Ta$_{2}$V$_{2}$BaO$_{9}$ (Cmc2$_{1}$, #36) by PBE+U => total magnetic moment per atom 0.29 Bohr magnetons per atom
Fe$_{2}$ScLiO$_{4}$ (P4/mmm, #123) by optB88-vdW => total magnetic moment per atom 0.70 Bohr magnetons per atom
ordered GaP$_{0.75}$Sb$_{0.25}$ (Amm2, #38), uniaxially strained by +0.5% along [100] by PBE => lattice parameter along the a axis 4.034 angstrom, lattice constant b 8.050 angstrom, c-axis length 11.37 angstrom, ρ 4.439 g/cm³, mean nearest-neighbor separation 2.422 angstrom, minimum first-shell distance around P 2.370 angstrom
Ge$_{2}$NBr, 2D form by PET-OMAD-S (machine-learned potential) => average in-plane Young's modulus of the sheet 76.40 N/m
Pd$_{2}$Co$_{3}$Fe$_{5}$ (P4/mmm, #123) by WC => theoretical energy gap 0.00 eV
GaInO$_{3}$ (Cm, #8), +1.5% strain along the [010] axis, no transverse cell relaxation by PBE0@PBE => theoretical lowest direct bandgap 3.719 eV [experimental value: unstrained GaInO3 (β-Ga2O3 type, C2/m): band gap 3.3 eV (approximate)]
ordered Ni$_{3}$Ge$_{0.5}$Si$_{0.5}$ (P4/mmm, #123), biaxial ε$_{∥}$ = -3%, (001) plane by PET-OMAD-S (machine-learned potential) => volume 10.3 Å³/atom
V$_{2}$Zr$_{2}$HfN$_{5}$ (R$\bar{3}$m, #166) by PET-MAD-S 1.6 (machine-learned potential) (remark: without LO-TO splitting) => highest-frequency Γ mode without LO–TO splitting 615 cm^-1
B$_{2}$NP (R3m, #160), biaxial ε$_{∥}$ = -2.4%, (0001) plane by LDA => lattice parameter along the a axis 2.807 angstrom, c-axis length 14.45 angstrom, ρ 3.367 g/cm³, mean nearest-neighbor separation 1.656 angstrom, minimum first-shell distance around B 1.561 angstrom, first-shell B bond distance (max.) 1.959 angstrom
HFeSe$_{2}$ (Pnnm, #58) by LDA => ρ 6.709 g/cm³, mean nearest-neighbor separation 1.861 angstrom, lattice parameter along the a axis 5.173 angstrom, lattice constant b 5.742 angstrom, c-axis length 3.579 angstrom, average first-shell bond length around the Se site 1.699 angstrom
GeSi$_{5}$C$_{5}$Sn (P3, #143) by PET-OMat-S (machine-learned potential) => B$_{0}$ 158 GPa
cuprite (Cu$_{2}$O) by revPBE+D3(BJ) (remark: without LO-TO splitting) => highest-frequency Γ mode without LO–TO splitting 662 cm^-1 [experimental value: highest zone-centre phonon 605 cm⁻¹ (cuprite, single crystal, infrared reflectance with Kramers-Kronig transformation)]
ordered Si$_{0.5}$Ge$_{0.5}$ (P6$_{3}$/mmc, #194) by GFN1-xTB (tight binding) => B$_{0}$ 104 GPa
ordered ZnSe$_{0.5}$Te$_{0.5}$ (P3m1, #156) by PET-MAD-S 1.6 (machine-learned potential) => B$_{0}$ 53 GPa
Zr$_{2}$HfGeO$_{8}$ (P$\bar{4}$m2, #115) by MACE-MPA-0 (machine-learned potential) => ΔH$_{f}$ -2.98 eV atom⁻¹
zinc-blende CdSe (F-43m) by PBE => B$_{0}$ 45 GPa [experimental value: CdSe (P63mc): bulk modulus 54 GPa (polycrystal, 298 K)]
Hf$_{2}$PbBaO$_{6}$ (P4/mmm, #123) by vdW-DF (remark: doubtful) => m$_{h}$* (harmonic average over directions) 1.753 m₀
ordered InP$_{0.5}$Sb$_{0.5}$ (R3m, #160) by revPBE+D3(BJ) => B$_{0}$ 52 GPa
TaLiF$_{6}$ (R$\bar{3}$, #148) by MACE-MPA-0 (machine-learned potential) => volume 16.1 Å³/atom
Cu3CTe (Pmmm) by r2SCAN+rVV10 (remark: doubtful: it includes the strain energy of another functional's geometry) => ΔH$_{f}$ 0.53 eV atom⁻¹
ZrLi$_{2}$SeO$_{6}$ (R3, #146) by PET-OMat-S+D3(BJ) (machine-learned potential) => B$_{0}$ 140 GPa
Heusler SnCo$_{2}$Zr by MACE-MPA-0 (machine-learned potential) => ΔH$_{f}$ -0.37 eV atom⁻¹
Zn$_{5}$Ag$_{5}$Sr$_{2}$ (P6mm, #183), biaxial ε$_{∥}$ = +1.5%, (0001) plane by PBE => lattice parameter along the a axis 5.824 angstrom, c-axis length 8.626 angstrom, ρ 6.824 g/cm³, mean nearest-neighbor separation 2.790 angstrom, minimum first-shell distance around Sr 3.363 angstrom, first-shell Sr bond distance (max.) 3.678 angstrom
fluorite CdF$_{2}$, biaxial ε$_{∥}$ = +1%, (111) plane by PBE => volume 13.9 Å³/atom [experimental value: unstrained CdF2 (Fm-3m): volume 13.03 Å³/atom (diffraction)]
MoNbCN (P4/mmm) by SevenNet-l3i5 (machine-learned potential) => G$_{VRH}$ 76.70 GPa, modulus of elasticity (Hill average) 212.9 GPa, elastic tensor component C$_{11}$ 412.8 GPa, elastic tensor component C$_{12}$ 341.4 GPa, elastic tensor component C$_{13}$ 176.5 GPa, elastic tensor component C$_{33}$ 638.5 GPa
BaCaTi2O6 (Fm-3m, No. 225) by PBE => lattice parameter along the a axis 7.907 angstrom, ρ 4.960 g/cm³, mean nearest-neighbor separation 2.140 angstrom
FeTmSi$_{2}$ (Immm, #71) by PBE => lattice parameter along the a axis 5.204 angstrom, lattice constant b 7.966 angstrom, c-axis length 17.91 angstrom
PtNbSe$_{4}$ (P2/m, #10) by GFN1-xTB (tight binding) (remark: without LO-TO splitting) => highest-frequency Γ mode without LO–TO splitting 208 cm^-1
wurtzite ZnO by PBE0@PBE => theoretical energy gap 3.31 eV [experimental value: band gap 3.3 eV (hexagonal)]
In$_{2}$O (Pn$\bar{3}$m, #224) by r²SCAN => volume 21.1 Å³/atom
Pd$_{6}$FeMn (P4/mmm, #123), biaxial ε$_{∥}$ = +1.5%, (001) plane by RPBE => density of states N(E) averaged over approximately E$_{F}$ ± 0.2 eV 0.700 states/eV per atom, spin polarization near E$_{F}$ -20.25 %, largest single-site spin moment (m$_{max}$) 4.041 Bohr magnetons
SnNiCu$_{2}$ (Pm, #6) by LDA => volume 12.8 Å³/atom [experimental value: SnNiCu2 (Fm-3m): volume 13.26 Å³/atom (diffraction)]